PW91 run on ordered Ba0.5Sr0.5TiO3 in P4/mmm, no. 123, P4/mmm site ordering, fraction of unlike pairs = 33% (remark: doubtful: it includes the strain energy of another functional's geometry) finished: energy relative to the Fm-3m ordering = -6.691 meV/atom
PBEsol run on SSb2Te2, two-dimensional structure (remark: without LO-TO splitting) finished: highest Γ-point phonon frequency = 229 cm-1
SevenNet-l3i5 (machine-learned potential) run on LaLuO8Ta2 in P2, no. 3 finished: formation energy per atom = -3.25 eV atom⁻¹
LDA run on galena (PbS) in Fm-3m finished: Hill-averaged shear modulus GH = 34.65 GPa, Hill-averaged Young's modulus = 88.07 GPa, c11 = 163.6 GPa, c12 = 14.32 GPa, c44 = 19.54 GPa, ν_VRH = 0.271 [observed: shear modulus 32.6 GPa (galena, 293 K), Young's modulus 70.2 GPa (rock salt, ultrasonic sound velocity), C11 127 GPa (rock salt, 300 K), C12 29.8 GPa (galena, single crystal, 298 K), C44 24.8 GPa (300 K), Poisson's ratio 0.276 (isotropic average of measured elastic constants)]
r2SCAN run on O3PbV in P4mm, no. 99, +1.5% isotropic strain within the (001) plane finished: cell parameter a = 3.848 Å, lattice parameter c = 4.583 Å, mass density = 7.491 g/cm3, average nearest-neighbour interatomic distance = 1.944 Å, shortest O nearest-neighbour distance = 1.656 Å, first-shell O bond distance (max.) = 1.998 Å [observed: unstrained O3PbV (tetragonal perovskite, P4mm): a = 3.804, c = 4.677 Å (neutron powder diffraction)]
PBE+D3(BJ) run on Se6Sn2Ti in C2/m, no. 12, -1% uniaxial strain parallel to [010] finished: cell parameter a = 13.43 Å, lattice parameter b = 3.696 Å, lattice parameter c = 8.825 Å, mass density = 5.870 g/cm3, average nearest-neighbour interatomic distance = 2.634 Å, shortest Ti nearest-neighbour distance = 2.578 Å
MACE-MPA-0 (machine-learned potential) run on ordered W0.5Mo0.5O2 in P2/c, no. 13 (remark: doubtful: it relaxed to a cell whose proportions differ from the given one's by over 8%; without LO-TO splitting) finished: highest Γ-point phonon frequency = 665 cm-1
MACE-MPA-0+D3(BJ) (machine-learned potential) run on La2O6PbTi in R-3, no. 148, +2.4% isotropic strain within the (0001) plane finished: strain energy = 16.28 meV/atom, average in-plane stress (tensile positive) = 7.032 GPa
MACE-MPA-0 (machine-learned potential) run on ordered Ga0.5Al0.5P0.5Sb0.5 in R3m, no. 160 finished: formation energy per atom = -0.29 eV atom⁻¹
r2SCAN run on TaNbSb2 in Imm2 finished: bulk modulus = 139 GPa
GW (G0W0@LDA) run on zinc blende aluminum antimonide, +1.5% isotropic strain within the (001) plane finished: computed bandgap = 1.34 eV [observed: unstrained AlSb (sphalerite, F-43m): band gap 1.6 eV (298 K)]
PBE+U run on GdKS4Si in P21/m, no. 11 finished: mean atomic volume = 25.6 Å³ per atom
PBE run on ferroelectric lithium tantalate, -1.2% isotropic strain within the (0001) plane finished: mean atomic volume = 10.7 Å³ per atom [observed: unstrained LiTaO3 (R3c): volume 10.57 Å³/atom (293 K, diffraction)]
GFN1-xTB (tight binding) run on NbReS8W2 in Pmm2, no. 25, +0.8% uniaxial strain parallel to [001] (remark: doubtful: it relaxed to a cell whose proportions differ from the given one's by over 8%) finished: mean atomic volume = 16.6 Å³ per atom
LDA run on Na6GeSe in P-6m2 finished: density of states within about 0.2 eV of the Fermi energy = 0.272 states/eV per atom
LDA run on ScInN2 in P4/mmm (remark: doubtful) finished: electron effective mass = 0.23 mₑ
HSE06@PBE run on ordered LiTa0.5Nb0.5O3 in R-3, no. 148, -1% uniaxial strain parallel to [1-100] finished: computed bandgap = 4.83 eV
PBE run on SiTi in Fm-3m (remark: without LO-TO splitting) finished: highest Γ-point phonon frequency = 394 cm-1
LDA+U run on barium titanate (BaTiO3) in I4/m, no. 87 finished: directional harmonic mean hole mass ⟨1/mh*⟩⁻¹ = 2.130 mₑ
LDA run on Co3Ge4Ni4 in P3m1, no. 156 finished: density of states within about 0.4 eV of the Fermi energy = 0.790 states/eV per atom
PBE run on GeHfNi in F-43m, no. 216, +2% equibiaxial strain in (001), other strain components zero finished: lowest Γ-point phonon frequency excluding acoustic modes (imaginary reported as negative) = 172.6 cm-1
LDA run on O2SeSrV in P4/mmm, no. 123 finished: density of states within about 0.2 eV of the Fermi energy = 0.449 states/eV per atom
PBE run on LaLuAl2O6 in I-42m, +2% biaxial strain in the (001) plane finished: strain energy = 7.481 meV/atom, average in-plane stress (tensile positive) = 5.399 GPa
r2SCAN run on ZnCdCu2F8 in Cccm finished: largest local magnetic moment (spin contribution) = 0.769 μ_B
LDA run on GeS2 in Pa-3 finished: bulk modulus = 90 GPa [observed: GeS2 (amorphous): bulk modulus 13.5 GPa]
SevenNet-l3i5 (machine-learned potential) run on CuMnRbS2 in I-4m2, no. 119, -0.5% isotropic strain within the (100) plane finished: strain energy = 0.202 meV/atom, average in-plane stress (tensile positive) = -0.298 GPa
PET-OMat-S (machine-learned potential) run on Al4IrNiRu2 in R-3m, no. 166 finished: c44 = 110.2 GPa, ν_VRH = 0.253, polycrystalline P-wave velocity = 6.289 km s⁻¹, transverse elastic wave velocity in the polycrystal = 3.619 km s⁻¹, Debye temperature from elastic wave velocities = 506.5 K
MACE-MPA-0 (machine-learned potential) run on ordered CuIn0.5Ga0.5Te2 in I-4, no. 82 finished: mean atomic volume = 29.8 Å³ per atom
r2SCAN run on BaLaMnO4 in Aem2 finished: largest local magnetic moment (spin contribution) = 3.790 μ_B
PBEsol run on ordered CoGe0.4Si0.6 in P4/mmm, no. 123, pressure: 8 GPa finished: net spin moment = 0.25 μ_B/atom
PBE run on InLa2O6Sc in P21/c, no. 14 finished: computed bandgap = 4.28 eV
PBE+D3(BJ) run on ordered In0.75Ga0.25Se0.75S0.25 in P3m1, no. 156, +0.75% isotropic strain within the (0001) plane finished: electron effective mass = 0.08 mₑ